- GaBN2 (space group P3m1), neutral B vacancy, 36-atom cell, from the pure elements: TPSS (remark: doubtful: it includes the strain energy of another functional's geometry) formation enthalpy 5.8 eV
- Mo1 S3 Te1 W1 (space group P3m1, trigonal), bismuth atom occupying a tungsten lattice site (next to 3 S and 3 Te), 1/6 substitution: SevenNet-0+D3(BJ) (machine-learned potential) substitution energy E_sub 2.7 eV
- HZO (space group P-42_1m, tetragonal), (001) surface, film 19.3 angstroms in thickness: PBE ionization energy 5.5 eV
- cerium monosilicide (space group Pnma, orthorhombic), (010) surface, film 5.8 angstroms in thickness: PBEsol theoretical bandgap energy 0.0 eV; vs measured: bulk CeSi (FeB type, Pnma): band gap = 0 eV (a metal, no gap)
- BiSbSeTe2 (space group R3m): PBE+D3(BJ) volume per atom 31 Å³ per atom
- wurtzite aluminum nitride (space group P6_3mc, hexagonal), oxygen atom occupying a nitrogen lattice site, 1/24 substitution: PBE substitution energy E_sub 0.2 eV
- brucite (MgH2O2), 2D sheet, 3-layer-thick film: HSE06@PBE electron affinity (EA) 0.8 eV
- Ti2NbCN2 (space group Immm): PBE volume per atom 10 Å³ per atom
- simple cubic germanium (space group Pm-3m, cubic), neutral germanium self-interstitial, 32 atoms/cell: r2SCAN density of states within about 0.4 eV of the Fermi energy 0.400 states/eV per atom
- Cd1 In2 O6 Zn2 (space group R3m, rhombohedral), magnesium atom occupying a zinc lattice site (site 1 of 2), 1/8 substitution: r2SCAN substitution energy E_sub -2.6 eV
- selenium (space group P3_121, trigonal), neutral interstitial hydrogen atom, 27 atoms per supercell, pure elements as reference: AM05 (remark: doubtful: it includes the strain energy of another functional's geometry) formation enthalpy 1.1 eV
- pyrite-type MgTe2 (space group Pa-3): PBE unit-cell edge length a 7.105 Å; vs measured: a = 7.025 Å (diffraction)
- β-cristobalite SiO2 (space group I-42d), (110) surface, 8.8 Å film: PBE+D3(BJ) (remark: doubtful: it includes the strain energy of another functional's geometry) surface energy 2.0 J m-2; vs measured: SiO2 (amorphous): mean surface energy = 0.26 J/m² (296 K, total surface energy, anhydrous, heat of solution)
- tin antimonide (space group I-4m2, tetragonal), (100) surface, film 9.1 angstroms in thickness: PBE density of states within about 0.2 eV of the Fermi energy 0.437 states/eV per atom
- C40 niobium disilicide, (0001) surface, film 8.8 angstroms in thickness: r2SCAN work function Φ 4.0 eV; vs measured: NbSi2 (P6222): work function = 4.18 eV (298 K)
- pyrite-type palladium diselenide: SevenNet-l3i5 (machine-learned potential) ΔHf -0.2 eV/atom